DFT results

As measured, CsF (Fm-3m) has a formation enthalpy of -553.4 kJ/mol (298.15 K, evaluated thermochemical data). At the HSE06+D3 level, rock-salt CsF (Fm-3m) shows a formation energy of -2.8 eV/atom.